{"formula": "Hg1 O4 S1", "sg": "Pmn21", "case": "(100) facet, 16.4 Å film", "xc": "DFT-LDA", "ionisation energy [eV]": 7.76}
{"formula": "Co1 Ga5 Y1", "sg": "P4/mmm", "case": "Ni-on-Co substitution, 1 in 4", "xc": "DFT (PBE)", "substitutional energy [eV]": -0.03}
{"formula": "Cr1 O4 Ta1", "sg": "Cmmm", "case": "(010) facet, 13.1 Å film", "xc": "DFT (PBE)", "remark": "doubtful: it includes the strain energy of another functional's geometry", "surface formation energy [J/m²]": 0.50}
{"formula": "α-Ga2O3", "sg": "R-3c", "xc": "DFT (PBEsol)", "mass per unit volume [g/cc]": 6.412, "mean nearest-neighbour distance [Å]": 1.931, "lattice constant a [Å]": 5.000, "c-axis lattice parameter [Å]": 13.45, "mean Ga–neighbor distance (6 nearest neighbors) [Å]": 2.004, "observed": "density = 6.4 g/cm³ (α), a = 4.982, c = 13.433 Å (powder)"}
{"formula": "Ge2SiN4", "sg": "I-42d", "xc": "DFT (PBEsol)", "calculated largest energy gap near the Fermi level [eV]": 2.591, "calculated energy gap between occupied and unoccupied states [eV]": 2.591}
{"formula": "ordered Ta0.5Nb0.5", "sg": "Pm-3m", "case": "(110) facet, 11.6 Å film", "xc": "DFT (PBEsol)", "calculated electronic band gap [eV]": 0.00}
{"formula": "Ba1 Pb1", "sg": "Cmcm", "case": "(010) facet, 12.9 Å film", "xc": "PW91", "DOS within ~0.2 eV of E_F [states/eV per atom]": 0.376}
{"formula": "Ga5Al3N3As5", "sg": "P3m1", "xc": "MS2", "DOS within ~0.4 eV of E_F [states/eV per atom]": 0.055}
{"formula": "Zn2SeTe", "sg": "P3m1", "xc": "RPBE", "directional harmonic mean hole mass ⟨1/m_h*⟩⁻¹ [m0]": 0.220}
{"formula": "Al1 B2 Ga1 N4", "sg": "P3m1", "case": "(11-20) facet, 5.8 Å film", "xc": "DFT-LDA", "ionisation energy [eV]": 5.35}
{"formula": "PbBr2", "sg": "P63mc", "case": "sheet, 2 layers", "xc": "DFT-LDA", "electron affinity χ [eV]": 4.70}
{"formula": "Hf3 N4 O6 Zr3", "sg": "Cm", "case": "neutral Zr monovacancy (site 3 of 3), 32-atom cell, from the pure elements", "xc": "DFT-LDA", "remark": "doubtful: it includes the strain energy of another functional's geometry", "defect formation energy [eV]": 13.92}
{"formula": "Ca1 Sn1", "sg": "Cmcm", "xc": "DFT (PBEsol)", "cell volume per atom [Å³/atom]": 29.4}
{"formula": "Ga2AlAs2Sb", "sg": "P3m1", "case": "(11-20) surface, 4.1 Å film", "xc": "MACE-MPA-0 (machine-learned potential)", "surface formation energy [J/m²]": 0.47}
{"formula": "ordered Ga0.25Al0.75N", "sg": "Pm", "xc": "DFT (PBEsol)", "lattice constant a [Å]": 5.043, "b lattice parameter [Å]": 3.130, "c-axis lattice parameter [Å]": 5.417, "lattice parameter β (conventional cell) [degrees]": 90.03}
{"formula": "ZrFe6Ge6", "sg": "P6/mmm", "xc": "DFT (PBEsol)", "lattice constant a [Å]": 4.971, "c-axis lattice parameter [Å]": 7.963, "mass per unit volume [g/cc]": 8.400, "mean nearest-neighbour distance [Å]": 2.483, "mean Ge–neighbor distance (6 nearest neighbors) [Å]": 2.496, "observed": "a = 5.041, c = 8.027 Å (2 K, powder neutron diffraction)"}
{"formula": "GaP", "sg": "R-3m", "case": "neutral P interstitial, 28-atom cell", "xc": "DFT-LDA", "remark": "doubtful", "net μ_spin per cell [Bohr magnetons]": 0.257, "largest atomic spin magnetic moment [Bohr magnetons]": 0.031}
{"formula": "hcp Ni", "case": "(0001) facet, 4.0 Å film", "xc": "vdW-DF-C09", "workfunction [eV]": 5.01, "observed": "Ni (Fm-3m): work function = 4.96 eV (average value)"}
{"formula": "Al1 As1 Ge1 Se1", "sg": "P4/mmm", "xc": "optB88-vdW", "DOS within ~0.2 eV of E_F [states/eV per atom]": 0.228}
{"formula": "Cd1 Cl2", "sg": "R-3m", "xc": "r2SCAN+D3(BJ)", "remark": "doubtful", "directional harmonic mean hole mass ⟨1/m_h*⟩⁻¹ [m0]": 1.324}
{"formula": "Sc3Al2N5", "sg": "C2/m", "xc": "DFT (PBEsol)", "lattice constant a [Å]": 10.14, "b lattice parameter [Å]": 3.065, "c-axis lattice parameter [Å]": 7.482, "mass per unit volume [g/cc]": 4.248, "mean nearest-neighbour distance [Å]": 2.102, "lattice parameter β (conventional cell) [degrees]": 119.6}
{"formula": "C2 Ge1 Si2 Sn1", "sg": "Cm", "case": "(010) facet, 5.2 Å film", "xc": "DFT (PBE)", "DOS within ~0.2 eV of E_F [states/eV per atom]": 0.393}
{"formula": "MgZnO2", "sg": "P3m1", "case": "neutral Zn vacancy, under -1% of biaxial strain in the (0001) plane, 36-atom cell", "xc": "DFT (PBE)", "net μ_spin per cell [Bohr magnetons]": 2, "largest atomic spin magnetic moment [Bohr magnetons]": 0.266}
{"formula": "w-BN", "xc": "HSE06@PBE", "calculated electronic band gap [eV]": 6.60, "observed": "BN (phase not stated): band gap = 6.4 eV (300 K, indirect)"}